compound & symmetry & system & theory & remark & result & experiment \\
\hline
Li3Sb & Fm-3m & +0.8% biaxial strain in the (001) plane & DFT (PBEsol) & - & harmonic mean of the directional hole effective masses 0.278 m0; elastic strain energy 0.345 meV atom⁻¹; half-trace of the in-plane stress tensor (compression negative) 0.412 GPa & - \\
cubic boron monoarsenide & F-43m & biaxially strained by +1.2% in the (111) plane & DFT (PBEsol) & - & harmonic mean of the directional hole effective masses 0.230 m0; elastic strain energy 4.071 meV atom⁻¹; half-trace of the in-plane stress tensor (compression negative) 4.247 GPa & - \\
wurtzite CdS & P63mc & at 6 GPa & DFT (PBEsol) & - & harmonic mean of the directional hole effective masses 0.333 m0; arithmetic mean of the Voigt and Reuss shear moduli 11.26 GPa; Young's modulus (Voigt–Reuss–Hill average) 32.38 GPa; elastic stiffness constant C11 102.2 GPa; elastic stiffness constant C12 83.42 GPa & CdS (P63mc) at ambient pressure: hole mass = 0.8 m_e (density-of-states), Young's modulus = 45 GPa, C11 = 90.7 GPa; CdS (hexagonal (6mm), P63mc) at ambient pressure: C12 = 52.1 GPa (single crystal); CdS (hexagonal, P63mc) at ambient pressure: shear modulus = 15 GPa (polycrystal, 293 K) \\
stishovite (silicon(IV) oxide) & P4_2/mnm & - & SCAN & - & harmonic mean of the directional hole effective masses 1.233 m0 & - \\
SnCN2 & R-3m & - & DFT (PBEsol) & - & harmonic mean of the directional hole effective masses 0.330 m0 & - \\
B4 zinc monoxide & - & +3.6% (0001) biaxial strain, out-of-plane dimension fixed & WC & - & harmonic mean of the directional hole effective masses 0.356 m0; elastic strain energy 29.76 meV atom⁻¹; half-trace of the in-plane stress tensor (compression negative) 10.21 GPa & unstrained ZnO (wurtzite, P63mc): hole mass = 0.59 m_e (single value) \\
Ruddlesden-Popper dibarium stannate & - & under uniaxial strain of -0.8% in the [001] direction & GLLB-SC & - & harmonic mean of the directional hole effective masses 2.007 m0 & - \\
zinc-blende SiGe & F-43m & at 0.5 GPa & DFT (LDA) & - & harmonic mean of the directional hole effective masses 0.165 m0 & - \\
2H-LiNbS2 & P63/mmc & at 12 GPa & DFT (LDA) & - & harmonic mean of the directional hole effective masses 0.496 m0 & - \\
SrGaSiH & P3m1 & - & LAK & - & harmonic mean of the directional hole effective masses 0.224 m0 & - \\
antifluorite sodium monosulfide & Fm-3m & - & GLLB-SC & doubtful & harmonic mean of the directional hole effective masses 1.385 m0 & - \\
Sc2GaAlN4 & R3m & - & DFT (PBEsol) & - & harmonic mean of the directional hole effective masses 0.656 m0; arithmetic mean of the Voigt and Reuss shear moduli 142.9 GPa; Young's modulus (Voigt–Reuss–Hill average) 354.0 GPa; elastic stiffness constant C11 449.9 GPa; elastic stiffness constant C12 129.2 GPa & - \\